Li8Pb3 (R-3m): theory against experiment

### Volume
| source | value | notes |
|---|---|---|
| r2SCAN | 18.89 Å³/atom | calculated |
| PBE | 19.19 Å³/atom | calculated |
| r2SCAN+rVV10 | 18.64 Å³/atom | calculated |
| lab | 19.03 Å³/atom | diffraction |
| lab | 19.03 Å³/atom | diffraction |